Relaxed structures from a DFT study of Re on Hf's site in HfSiO4 (I41/amd)

They can include metastable forms and reference structures, such as a clean host or a free molecule. Learned potentials proposed many of the starting structures, and made any amorphous part.

A periodic cell (Hf15O64ReSi16, atomic moments summing to 2.9 μB), relaxed in r2SCAN with forces of up to 0.14 eV/Å left:
96
Lattice="6.5812 -6.5812 5.9708 6.5812 6.5812 5.9708 -6.5812 -6.5812 5.9708" pbc="T T T"
O -1.211 -1.639 2.651
O 1.226 -1.639 2.665
Si 0.005 -1.635 3.733
Hf 3.283 1.645 3.731
O 3.36 -2.849 4.165
O 3.338 -0.422 4.163
O 0.001 -2.851 4.814
O 0.001 -0.414 4.8
Hf 0.003 -4.933 5.227
Si 3.369 -1.634 5.255
O -4.502 -4.925 5.636
O -2.07 -4.931 5.639
O 2.077 -4.921 5.637
O 4.504 -4.943 5.632
O 2.079 1.648 5.633
O 4.513 1.658 5.64
O 2.117 -1.642 6.298
O 4.567 -1.618 6.386
Si -3.29 -4.928 6.716
Si 3.293 -4.927 6.718
Hf 0.019 -1.637 6.708
Re 6.684 -1.538 6.714
Si 3.293 1.653 6.719
Hf 6.584 4.964 6.728
O -0.003 -6.137 7.12
O 6.579 -6.103 7.137
O 0.005 -3.709 7.139
O 6.6 -3.654 7.05
O 6.606 0.453 7.088
O 6.577 2.865 7.126
O -3.294 -6.143 7.802
O 3.299 -6.144 7.799
O -3.284 -3.709 7.795
O 3.277 -3.717 7.803
O 3.297 0.439 7.799
O 3.29 2.872 7.797
Hf -3.281 -8.219 8.215
Hf 3.288 -8.217 8.21
Si -0.001 -4.934 8.207
Si 6.587 -4.85 8.18
Hf 3.282 -1.635 8.235
Si 6.587 1.656 8.211
O -1.213 -8.191 8.589
O 1.222 -8.171 8.608
O 7.704 -1.676 8.594
O -1.227 -1.638 8.629
O 1.195 -1.637 8.608
O 5.222 -1.63 8.826
O 1.207 -4.963 9.297
O -1.214 -4.94 9.294
O 5.371 -4.86 9.271
O 7.799 -4.882 9.274
O 5.368 1.631 9.282
O 7.804 1.655 9.284
Si -0.003 -8.277 9.67
Hf 3.296 -4.918 9.703
Si -0.005 -1.644 9.703
Si 6.527 -1.643 9.735
Hf 3.278 1.64 9.704
Hf 9.885 1.656 9.703
O 3.27 -9.434 10.123
O 3.295 -6.998 10.122
O 3.204 -2.869 10.143
O 9.864 -2.853 10.113
O 3.217 -0.413 10.142
O 9.84 -0.432 10.109
O 0.012 -9.581 10.579
O -0.039 -7.099 10.814
O 0 -2.866 10.777
O 6.61 -2.852 10.819
O 0.002 -0.444 10.798
O 6.628 -0.418 10.799
Hf 0.005 -11.519 11.173
Si 3.295 -8.215 11.195
Hf 0.001 -4.916 11.178
Hf 6.582 -4.92 11.192
Si 3.263 -1.639 11.202
Si 9.868 -1.64 11.199
O 2.067 -4.946 11.613
O 4.505 -4.925 11.606
O 2.092 -8.195 12.317
O 4.503 -8.226 12.28
O 2.066 -1.638 12.305
O 4.502 -1.638 12.254
O 8.665 -1.643 12.287
O 11.093 -1.635 12.268
Si 3.288 -4.933 12.689
Hf 6.584 -1.637 12.689
O 6.582 -6.154 13.072
O 6.584 -3.718 13.123
O 3.275 -6.154 13.765
O 3.294 -3.715 13.771
Hf 3.301 -8.221 14.198
Si 6.581 -4.958 14.174
O 5.352 -5.015 15.235
O 7.808 -5.006 15.235

A periodic cell (Hf15O64ReSi16, atomic moments summing to 2.9 μB), relaxed in r2SCAN with forces of up to 0.19 eV/Å left:
96
Lattice="6.5812 -6.5812 5.9708 6.5812 6.5812 5.9708 -6.5812 -6.5812 5.9708" pbc="T T T"
O -1.219 -1.644 2.659
O 1.216 -1.643 2.657
Si -0.001 -1.64 3.735
Hf 3.282 1.653 3.727
O 3.328 -2.856 4.154
O 3.303 -0.423 4.152
O -0.001 -2.857 4.814
O -0.001 -0.418 4.801
Hf -0.001 -4.94 5.226
Si 3.311 -1.637 5.232
O -4.503 -4.941 5.635
O -2.073 -4.929 5.638
O 2.072 -4.931 5.638
O 4.503 -4.937 5.634
O 2.078 1.647 5.634
O 4.515 1.639 5.641
O 2.091 -1.648 6.306
O 4.513 -1.615 6.354
Si -3.291 -4.932 6.718
Si 3.29 -4.932 6.716
Hf -0.007 -1.641 6.713
Re 6.549 -1.529 6.67
Si 3.294 1.645 6.718
Hf 6.584 4.962 6.729
O 0.002 -6.143 7.12
O 6.581 -6.106 7.139
O -0.001 -3.715 7.14
O 6.575 -3.653 7.054
O 6.575 0.444 7.086
O 6.582 2.859 7.126
O -3.296 -6.149 7.799
O 3.295 -6.147 7.801
O -3.278 -3.718 7.8
O 3.281 -3.717 7.798
O 3.303 0.429 7.796
O 3.289 2.863 7.8
Hf -3.288 -8.222 8.207
Hf 3.286 -8.222 8.213
Si 0 -4.94 8.207
Si 6.58 -4.851 8.181
Hf 3.296 -1.643 8.234
Si 6.581 1.649 8.21
O -1.218 -8.183 8.6
O 1.216 -8.188 8.595
O -1.209 -1.642 8.618
O 1.218 -1.642 8.621
O 5.37 -1.666 8.67
O 7.859 -1.653 8.735
O -1.207 -4.962 9.3
O 1.209 -4.956 9.298
O 5.366 -4.879 9.273
O 7.795 -4.874 9.273
O 5.362 1.638 9.281
O 7.798 1.634 9.282
Si 0.001 -8.292 9.665
Hf 3.3 -4.932 9.704
Si 0.003 -1.646 9.7
Si 6.597 -1.649 9.728
Hf 3.279 1.643 9.707
Hf 9.883 1.639 9.701
O 3.24 -9.436 10.129
O 3.265 -7.005 10.127
O 3.268 -2.865 10.126
O 9.921 -2.868 10.134
O 3.291 -0.43 10.121
O 9.901 -0.425 10.131
O -0.006 -9.591 10.578
O 0.012 -7.116 10.822
O 0 -2.868 10.777
O 6.576 -2.858 10.82
O 0.001 -0.449 10.8
O 6.572 -0.423 10.8
Hf 0.001 -11.529 11.177
Si 3.244 -8.218 11.213
Hf 0.003 -4.908 11.181
Hf 6.58 -4.923 11.19
Si 3.284 -1.645 11.201
Si 9.889 -1.645 11.203
O 2.067 -4.936 11.612
O 4.504 -4.935 11.606
O 2.041 -8.197 12.335
O 4.478 -8.229 12.273
O 2.068 -1.64 12.28
O 4.5 -1.646 12.276
O 8.665 -1.645 12.271
O 11.098 -1.641 12.29
Si 3.288 -4.935 12.69
Hf 6.581 -1.642 12.678
O 6.582 -6.158 13.071
O 6.582 -3.722 13.126
O 3.282 -6.15 13.769
O 3.293 -3.715 13.769
Hf 3.285 -8.222 14.202
Si 6.581 -4.964 14.176
O 5.354 -5.016 15.237
O 7.81 -5.017 15.236

A periodic cell (Hf41O168ReSi42, charge +3), relaxed in r2SCAN with forces of up to 0.10 eV/Å left:
252
Lattice="-13.1625 0 5.9708 -6.5812 -13.1625 0 3.2906 3.2906 14.927" pbc="T T T"
O -4.684 -8.228 0.308
Si -3.302 -4.948 0.745
O -6.581 -12.622 1.129
O -6.581 -10.128 1.187
O -9.872 -12.721 1.83
O -3.32 -6.183 1.812
O -3.29 -3.735 1.827
Hf -3.29 -1.647 2.235
Si -6.58 -11.461 2.257
Si -6.581 -4.995 2.254
O -7.741 -8.229 2.537
O -5.426 -8.228 2.536
O -5.37 -1.669 2.642
O -1.21 -1.624 2.642
O -11.941 -11.501 3.322
O -7.805 -11.466 3.301
O -7.805 -4.991 3.3
O -5.358 -4.988 3.299
Hf -9.878 -11.531 3.739
Si -6.583 -8.228 3.728
Hf -9.879 -4.924 3.737
Hf -3.28 -4.924 3.735
Si -6.582 -1.658 3.731
O -9.854 -9.431 4.138
O -9.854 -7.023 4.137
O -3.31 -7.024 4.136
O -9.869 -2.863 4.146
O -3.289 -2.86 4.136
O -3.292 -0.431 4.138
O -13.197 -9.445 4.822
O -6.583 -9.445 4.774
O -13.198 -7.023 4.821
O -6.583 -7.01 4.773
O -6.583 -2.881 4.803
O -6.582 -0.437 4.805
O 0.003 -0.412 4.802
Hf -13.168 -11.528 5.231
Hf -6.579 -11.524 5.24
Si -9.865 -8.227 5.24
Hf -13.169 -4.944 5.229
Hf -6.58 -4.931 5.237
Si -9.873 -1.644 5.226
Si -3.29 -1.646 5.222
O -15.254 -11.518 5.632
O -11.088 -11.508 5.634
O -8.657 -11.516 5.629
O -11.09 -4.947 5.634
O -8.656 -4.938 5.629
O -4.505 -4.937 5.626
O -2.074 -4.941 5.627
O -17.699 -11.491 5.653
O -15.352 -8.227 6.337
O -11.095 -8.227 6.296
O -8.646 -8.225 6.308
O -4.518 -8.228 6.303
O -11.095 -1.635 6.302
O -8.656 -1.643 6.305
O -4.508 -1.648 6.299
O -2.073 -1.642 6.3
Si -16.464 -11.508 6.719
Si -9.871 -11.513 6.717
Hf -13.151 -8.231 6.708
Hf -6.578 -8.228 6.739
Si -9.872 -4.938 6.716
Si -3.289 -4.938 6.709
Hf -13.16 -1.662 6.734
Hf -6.579 -1.645 6.722
O -13.175 -10.295 7.13
O -6.58 -10.302 7.122
O -13.174 -6.158 7.127
O -6.576 -6.153 7.12
O -13.165 -3.722 7.132
O -6.577 -3.724 7.128
O -6.583 0.434 7.125
O 0.003 0.431 7.128
O -16.482 -10.271 7.781
O -9.867 -10.295 7.795
O -9.869 -6.154 7.795
O -3.291 -6.152 7.793
O -9.875 -3.719 7.792
O -3.288 -3.725 7.793
O -9.875 0.444 7.803
O -3.29 0.432 7.795
Si -13.163 -11.515 8.21
Hf -9.861 -8.224 8.224
Hf -3.283 -8.232 8.21
Si -13.163 -4.942 8.211
Si -6.578 -4.939 8.209
Hf -9.865 -1.645 8.208
Hf -3.288 -1.641 8.198
Si 0.002 1.646 8.211
Hf -16.37 -8.228 8.269
O -14.357 -8.227 8.627
O -11.938 -8.225 8.611
O -7.785 -8.226 8.628
O -5.36 -8.224 8.626
O -1.215 -1.65 8.622
O -11.952 -1.624 8.61
O -7.794 -1.643 8.623
O -5.362 -1.648 8.621
O -18.52 -11.464 9.273
O -14.383 -11.506 9.287
O -11.947 -11.515 9.289
O -14.384 -4.949 9.284
O -11.947 -4.937 9.29
O -7.793 -4.94 9.289
O -5.364 -4.941 9.297
O -1.214 1.649 9.291
O 1.219 1.645 9.29
Hf -16.442 -11.532 9.709
Hf -9.87 -11.514 9.699
Si -13.131 -8.225 9.711
Si -6.572 -8.225 9.712
Hf -9.873 -4.935 9.696
Hf -3.292 -4.937 9.679
Si 0 -1.65 9.702
Si -13.16 -1.636 9.702
Si -6.577 -1.646 9.702
O -16.471 -9.432 10.107
O -9.87 -9.438 10.118
O -9.867 -7.007 10.118
O -3.287 -6.999 10.117
O -9.873 -2.862 10.11
O -3.289 -2.876 10.115
O -9.876 -0.431 10.117
O -3.288 -0.431 10.115
O -13.152 -9.442 10.784
O -6.57 -9.44 10.793
O -13.151 -7.008 10.783
O -6.575 -7.009 10.795
O -13.162 -2.855 10.777
O -6.577 -2.862 10.787
O -6.575 -0.431 10.786
O -0.004 -0.436 10.788
Hf -13.156 -11.514 11.197
Si -16.458 -8.228 11.21
Si -9.869 -8.222 11.199
Si -3.288 -8.222 11.181
Hf -13.155 -4.934 11.197
Hf -6.586 -4.936 11.182
Si -9.875 -1.651 11.195
Si -3.29 -1.653 11.178
Hf 0.002 1.643 11.189
O -17.667 -11.517 11.602
O -15.235 -11.515 11.605
O -11.076 -4.933 11.611
O -8.635 -4.933 11.615
O -4.509 -4.937 11.646
O -2.076 -4.939 11.648
O 2.073 1.63 11.609
O -4.503 1.653 11.609
O -2.067 1.656 11.611
O -15.238 -8.228 12.275
O -11.081 -8.221 12.285
O -8.651 -8.222 12.279
O -4.491 -8.208 12.286
O -8.655 -1.651 12.273
O -4.494 -1.666 12.282
O -2.086 -1.667 12.283
O -11.088 -1.65 12.279
Hf -13.158 -8.227 12.693
Hf -6.59 -8.237 12.687
Si -9.858 -4.933 12.686
Si -3.294 -4.938 12.694
Hf -13.162 -1.649 12.692
Hf -6.595 -1.636 12.682
Hf 0.012 -1.638 12.682
Si -9.869 1.645 12.688
Si -3.286 1.675 12.681
O -13.157 -10.304 13.104
O -6.566 -10.299 13.109
O -13.163 -6.153 13.101
O -6.529 -6.161 13.122
O -13.164 -3.722 13.099
O -6.529 -3.713 13.121
O -6.567 0.422 13.105
O -0.01 0.422 13.107
O -16.453 -10.302 13.768
O -9.864 -10.293 13.781
O -9.844 -6.143 13.778
O -9.845 -3.726 13.778
O -9.866 0.428 13.768
O -3.286 0.45 13.765
O -3.292 -6.096 13.885
O -3.292 -3.781 13.885
Hf -3.289 -8.315 14.124
Hf -3.291 -1.561 14.121
Hf -9.867 -8.221 14.183
Si -13.164 -4.938 14.177
Si -6.524 -4.937 14.166
Hf -9.87 -1.643 14.181
Si -6.575 1.643 14.182
Si 0.002 1.642 14.183
O -14.375 -8.227 14.596
O -11.939 -8.223 14.601
O -7.78 -8.224 14.592
O -5.333 -8.199 14.611
O -11.942 -1.652 14.598
O -7.781 -1.653 14.589
O -5.334 -1.676 14.609
O -1.247 -1.676 14.607
O -5.19 -4.938 15.235
O -14.373 -4.938 15.272
O -11.943 -4.938 15.257
O -7.684 -4.938 15.296
O -7.79 1.638 15.265
O -5.355 1.632 15.262
O -1.217 1.636 15.264
O 1.221 1.65 15.264
Si -13.159 -8.228 15.676
Si -6.569 -8.217 15.675
Hf -9.884 -4.938 15.65
Re -3.293 -4.938 15.675
Si -6.57 -1.66 15.673
Hf -9.87 1.639 15.67
Hf -3.289 1.659 15.69
O -16.448 -9.445 16.09
O -9.864 -9.444 16.094
O -9.859 -7.005 16.088
O -3.291 -3.04 16.114
O -9.86 -2.879 16.088
O -3.29 -0.544 16.054
O -9.865 -0.441 16.085
O -6.552 -6.982 16.742
O -6.553 -2.896 16.739
O -13.161 -9.445 16.758
O -13.162 -7.013 16.762
O -13.163 -2.866 16.76
O -6.578 -0.451 16.76
Si -9.867 -8.222 17.169
Hf -13.17 -4.939 17.154
Hf -6.669 -4.938 17.226
Si -9.868 -1.658 17.164
Hf -6.584 1.637 17.161
O -11.116 -4.942 17.577
O -8.686 -4.942 17.59
O -8.653 1.629 17.581
O -4.502 1.621 17.57
O -11.086 -8.225 18.247
O -11.085 -1.657 18.245
O -8.652 -1.67 18.247
O -15.246 -8.211 18.255
Hf -13.15 -8.239 18.655
Si -9.915 -4.944 18.666
Si -9.872 1.611 18.652
O -13.216 -6.161 19.092
O -13.216 -3.716 19.09
O -6.59 2.862 19.072
O -9.873 0.414 19.748
O -9.873 2.836 19.735
Si -13.223 -4.938 20.137
O -11.963 -1.651 20.559

A periodic cell (Hf41O168ReSi42, charge +1, atomic moments summing to 1.9 μB), relaxed in r2SCAN with forces of up to 0.12 eV/Å left:
252
Lattice="-13.1625 0 5.9708 -6.5812 -13.1625 0 3.2906 3.2906 14.927" pbc="T T T"
O -4.611 -8.232 0.354
Si -3.293 -4.94 0.738
O -6.579 -12.723 1.145
O -6.58 -10.317 1.155
O -9.872 -12.732 1.828
O -3.303 -6.165 1.814
O -3.288 -3.73 1.827
Si -6.58 -5.016 2.213
Hf -3.29 -1.652 2.234
Si -6.58 -11.544 2.257
O -7.756 -8.255 2.6
O -5.412 -8.255 2.6
O -5.365 -1.663 2.644
O -1.213 -1.647 2.649
O -11.947 -11.515 3.317
O -7.801 -11.523 3.317
O -7.794 -4.994 3.299
O -5.367 -4.992 3.3
Hf -9.878 -11.53 3.732
Hf -9.869 -4.932 3.725
Hf -3.291 -4.933 3.724
Si -6.581 -1.658 3.724
Si -6.584 -8.248 3.759
O -9.853 -9.439 4.134
O -9.852 -7.025 4.131
O -3.315 -7.025 4.131
O -9.866 -2.865 4.143
O -3.293 -2.865 4.139
O -3.292 -0.435 4.141
O -6.584 -9.465 4.806
O -13.187 -9.447 4.813
O -13.184 -7.021 4.813
O -6.583 -7.025 4.8
O -6.582 -2.877 4.799
O -6.58 -0.44 4.804
O 0.002 -0.437 4.81
Hf -13.167 -11.529 5.223
Hf -6.58 -11.545 5.238
Si -9.871 -8.23 5.229
Hf -13.165 -4.94 5.22
Hf -6.58 -4.933 5.213
Si -3.29 -1.651 5.223
Si -9.871 -1.647 5.223
O -17.682 -11.513 5.644
O -15.245 -11.52 5.634
O -11.089 -11.508 5.63
O -8.657 -11.515 5.632
O -11.086 -4.949 5.63
O -8.653 -4.942 5.626
O -4.507 -4.938 5.627
O -2.076 -4.944 5.629
O -15.321 -8.226 6.319
O -11.098 -8.229 6.293
O -8.652 -8.23 6.303
O -4.519 -8.232 6.302
O -4.508 -1.651 6.299
O -11.089 -1.646 6.301
O -8.654 -1.646 6.301
O -2.072 -1.65 6.301
Si -16.458 -11.518 6.718
Si -9.874 -11.514 6.713
Hf -13.169 -8.231 6.701
Hf -6.583 -8.232 6.744
Si -9.87 -4.941 6.711
Si -3.291 -4.936 6.712
Hf -13.16 -1.663 6.722
Hf -6.58 -1.651 6.717
O -13.174 -10.3 7.124
O -6.581 -10.308 7.13
O -13.169 -6.164 7.126
O -6.579 -6.157 7.122
O -13.16 -3.73 7.128
O -6.579 -3.726 7.121
O -6.583 0.429 7.123
O 0.003 0.424 7.131
O -16.47 -10.295 7.792
O -9.871 -10.297 7.792
O -9.867 -6.158 7.79
O -3.294 -6.154 7.79
O -9.87 -3.724 7.79
O -3.29 -3.723 7.796
O -9.872 0.431 7.799
O -3.292 0.429 7.783
Si -13.165 -11.518 8.206
Hf -16.408 -8.227 8.224
Hf -9.874 -8.226 8.213
Hf -3.286 -8.226 8.211
Si -13.162 -4.948 8.208
Si -6.58 -4.939 8.205
Hf -9.868 -1.651 8.206
Hf -3.289 -1.645 8.205
Si 0.002 1.64 8.214
O -14.373 -8.233 8.617
O -11.949 -8.23 8.61
O -7.794 -8.23 8.627
O -5.366 -8.228 8.626
O -7.796 -1.654 8.617
O -5.365 -1.651 8.618
O -1.212 -1.653 8.619
O -11.946 -1.646 8.618
O -18.524 -11.521 9.291
O -14.384 -11.511 9.283
O -11.949 -11.516 9.284
O -14.381 -4.951 9.284
O -11.945 -4.945 9.287
O -7.795 -4.941 9.285
O -5.364 -4.938 9.288
O -1.215 1.646 9.29
O 1.22 1.646 9.29
Hf -16.446 -11.53 9.707
Hf -9.874 -11.516 9.693
Si -13.151 -8.231 9.702
Si -6.579 -8.227 9.712
Hf -9.869 -4.937 9.697
Hf -3.29 -4.938 9.7
Si -13.16 -1.655 9.702
Si 0.005 -1.651 9.701
Si -6.581 -1.648 9.7
O -16.477 -9.438 10.106
O -9.873 -9.438 10.112
O -9.87 -7.01 10.113
O -3.29 -7.014 10.096
O -9.869 -2.865 10.11
O -3.289 -2.863 10.133
O -9.87 -0.434 10.115
O -3.289 -0.424 10.08
O -13.161 -9.446 10.779
O -6.569 -9.442 10.792
O -13.161 -7.014 10.777
O -6.583 -7.011 10.79
O -13.16 -2.87 10.779
O -6.574 -2.862 10.785
O -6.599 -0.425 10.771
O 0.019 -0.429 10.773
Si -16.461 -8.23 11.2
Si -9.871 -8.224 11.195
Si -3.29 -8.212 11.191
Hf -13.158 -4.942 11.194
Hf -6.571 -4.935 11.193
Si -9.868 -1.652 11.195
Si -3.29 -1.618 11.185
Hf -6.578 1.642 11.192
Hf 0.002 1.64 11.195
O -17.668 -11.518 11.61
O -15.239 -11.508 11.604
O -4.503 -4.988 11.607
O -2.078 -4.989 11.609
O -11.077 -4.939 11.609
O -8.638 -4.937 11.611
O -4.504 1.648 11.603
O 2.077 1.646 11.607
O -2.072 1.651 11.604
O -4.519 -1.557 12.244
O -2.06 -1.558 12.244
O -15.24 -8.229 12.27
O -11.086 -8.222 12.277
O -8.654 -8.222 12.275
O -4.493 -8.183 12.293
O -11.085 -1.653 12.275
O -8.651 -1.653 12.274
Hf -13.159 -8.23 12.686
Hf -6.587 -8.228 12.692
Si -9.858 -4.938 12.685
Si -3.292 -4.866 12.686
Hf -13.159 -1.658 12.691
Hf -6.572 -1.636 12.686
Hf -0.007 -1.637 12.685
Si -9.869 1.647 12.691
Si -3.288 1.659 12.684
O -13.16 -10.3 13.101
O -6.572 -10.296 13.107
O -13.162 -6.158 13.098
O -6.539 -6.156 13.119
O -13.161 -3.727 13.097
O -6.523 -3.718 13.112
O -6.589 0.433 13.095
O 0.01 0.434 13.096
O -3.29 -3.555 13.58
O -16.454 -10.3 13.773
O -9.869 -10.291 13.767
O -9.85 -6.149 13.774
O -9.851 -3.728 13.774
O -9.867 0.428 13.768
O -3.288 0.455 13.778
O -3.292 -6 13.908
Hf -3.29 -1.622 14.147
Hf -3.29 -8.252 14.166
Hf -9.87 -8.231 14.184
Si -13.159 -4.942 14.178
Si -6.507 -4.935 14.184
Hf -9.866 -1.647 14.179
Si -6.581 1.645 14.18
Si 0.005 1.646 14.181
O -14.377 -8.228 14.591
O -11.944 -8.227 14.596
O -7.789 -8.225 14.592
O -5.351 -8.221 14.603
O -11.941 -1.659 14.591
O -7.796 -1.651 14.592
O -5.362 -1.638 14.587
O -1.215 -1.639 14.585
O -14.373 -4.939 15.262
O -11.939 -4.942 15.255
O -7.716 -4.935 15.279
O -5.263 -4.94 15.283
O -7.796 1.643 15.263
O -5.365 1.64 15.26
O -1.212 1.64 15.261
O 1.221 1.645 15.262
Si -13.162 -8.228 15.674
Si -6.577 -8.226 15.675
Hf -9.874 -4.94 15.657
Si -6.577 -1.649 15.666
Hf -9.869 1.639 15.676
Hf -3.289 1.627 15.675
Re -3.292 -5.046 15.805
O -3.29 -2.959 16.042
O -9.87 -9.452 16.086
O -16.451 -9.443 16.102
O -9.864 -7.012 16.086
O -9.864 -2.874 16.086
O -3.289 -0.494 16.078
O -9.87 -0.436 16.086
O -6.569 -2.875 16.743
O -13.173 -9.443 16.757
O -13.16 -7.014 16.759
O -6.568 -7.004 16.751
O -13.166 -2.865 16.757
O -6.581 -0.441 16.757
Si -9.871 -8.233 17.162
Hf -13.175 -4.939 17.164
Hf -6.633 -4.936 17.182
Si -9.871 -1.654 17.164
Hf -6.58 1.639 17.162
O -11.106 -4.942 17.575
O -8.672 -4.944 17.58
O -8.652 1.639 17.581
O -4.506 1.63 17.57
O -11.087 -8.23 18.245
O -11.086 -1.654 18.246
O -8.654 -1.661 18.244
O -15.249 -8.183 18.263
Hf -13.156 -8.231 18.659
Si -9.899 -4.944 18.657
Si -9.87 1.639 18.656
O -13.205 -6.159 19.088
O -13.221 -3.721 19.081
O -6.587 2.861 19.07
O -9.871 0.429 19.742
O -9.871 2.865 19.733
Si -13.24 -4.938 20.152
O -11.944 -1.651 20.562
